Computed values

Within LDA, Mg2HgZnSeTe3 (Pmm2) is found to have an average volume per atom of 29.4 A^3/atom. wurtzite indium antimonide (-2.4% strain applied along the [0001] axis) was studied in LDA, where its average volume per atom equals 32.7 A^3/atom. In experiments on unstrained InSb (F-43m), the volume is 33.98 Å³/atom (diffraction).